Simulation summary

orthorhombic germanium(II) sulfide, 2D form, 2-layer-thick film
functional: rev-vdW-DF2
ionization potential: 5.09 eV
measured: GeS (orthorhombic (GeS-type, Pnma)): ionisation energy = 5.7 eV (photoemission)

Sc3InN4 (space group P2/c, #13)
functional: PET-OMAD-S (machine-learned potential)
volume: 11.5 Å³ per atom

SiGe (space group Imm2, #44), As substituting for Ge, 1-in-16 doping, with +1.2% equibiaxial strain parallel to (110)
functional: PET-OMat-S (machine-learned potential)
substitution energy: 0.22 eV

TaNbAsP (space group Imm2), neutral As-on-P antisite, 36-atom cell
functional: DFT-PBEsol
mean outward shift of the defect site's first shell of neighbours: 0.043 Å
largest shift of a host atom: 0.045 Å

scheelite-type AgO4I
functional: DFT-r2SCAN
formation energy: -0.16 eV per atom

BiSb3Se2Te4 (space group Cm, #8)
functional: PET-MAD-S 1.6+D3(BJ) (machine-learned potential)
formation energy: -0.25 eV per atom

W (space group Im-3m), (110) surface, 8.9 Å film
functional: SCAN
work function: 4.92 eV
measured: work function = 5.25 eV ((110) face, clean surface before Cs exposure)

Sc2InAl3Mg3O12 (space group Cm)
functional: DFT-PBEsol
mean electron effective mass: 0.40 electron masses

InPbTe2 (space group P4/mmm)
functional: DFT-PBEsol
formation energy: -0.29 eV per atom

Hf2ZrTiO8 (space group Pm), N substituting for O (site 1 of 8), 1 in 16
functional: MACE-MPA-0+D3(BJ) (machine-learned potential)
substitution energy: 5.06 eV

RbNaF2 (1 1 0) surface (space group P4/mmm, #123), 13.2 Å thick
functional: HSE06@PBE
computed smallest direct gap: 6.453 eV

CoMnAs2 (1 0 0) surface (space group Pmn21, #31), 3.4 Å thick
functional: DFT (LDA)
net magnetic moment: 0.54 μB per atom

Mg5In2 (space group C2/m, #12)
functional: DFT (LDA)
density of states within about 0.4 eV of the Fermi level: 0.351 states/eV per atom

Nb2Mo2Se5Te3 (space group Pm, #6), neutral Mo monovacancy (site 1 of 2), 24-atom cell, chemical potentials of the pure elements
functional: DFT-PBE
remark: doubtful: it includes the strain energy of another functional's geometry
formation energy: 3.32 eV

Mg2GeSiN4 (space group Pc, #7), neutral Ge-on-Mg antisite defect (site 2 of 2), 32-atom cell, chemical potentials of the pure elements
functional: DFT-PBEsol
remark: doubtful: it includes the strain energy of another functional's geometry
formation energy: 3.89 eV

SrAl2Si2 (11-20) surface (space group P-3m1, #164), 10.4 Å thick
functional: PBE+D3
ionization potential: 3.58 eV